Simulation summary

r²SCAN run on Ni8CuAg5 (space group Amm2) finished: total magnetic moment per atom = 0.38 μ_B/atom
LDA run on D019 Co3Pt (space group P6_3/mmc) finished: total magnetic moment per atom = 1.36 μ_B/atom
TASK run on KGdTe2 (space group R-3m), (11-20)-oriented surface, slab thickness = 8.9 Å finished: total magnetic moment per atom = 1.75 μ_B/atom
mBEEF run on CrSb3S8 (space group R-3m) finished: total magnetic moment per atom = 0.16 μ_B/atom
r2SCAN+rVV10 run on double perovskite La2FeCoO6 (space group R-3), (11-20)-oriented surface, slab thickness = 8.2 Å finished: total magnetic moment per atom = 0.63 μ_B/atom
r²SCAN run on CoNi (space group R-3m) finished: total magnetic moment per atom = 1.27 μ_B/atom; vs observed: CoNi (alloy, Fm-3m): saturation moment per atom 1.235 μB (magnetic induction)
PBEsol+SOC run on L12 FePd3 finished: total magnetic moment per atom = 1.08 μ_B/atom; vs observed: saturation moment per atom 1 μB (Cu3Au type, approximate value)
SOGGA run on FePt2, (10-10)-oriented film, ≈13 Å thick, Fe → Ru substitution at the outermost Fe sites finished: total magnetic moment per atom = 0.80 μ_B/atom
LAK run on Gd2O3, (0001) film, about 12 Å thick, with Se for the outermost O finished: total magnetic moment per atom = 2.80 μ_B/atom
HSE06 run on CoAg3Cu2 (space group P3m1) finished: total magnetic moment per atom = 0.32 μ_B/atom
PBEsol run on TaCo6Al5 (space group Cmmm), (010)-oriented surface, slab thickness = 12.2 Å finished: total magnetic moment per atom = 0.00 μ_B/atom
PBEsol run on VO2 (space group P-1), (100)-oriented surface, slab thickness = 13.8 Å finished: total magnetic moment per atom = 0.33 μ_B/atom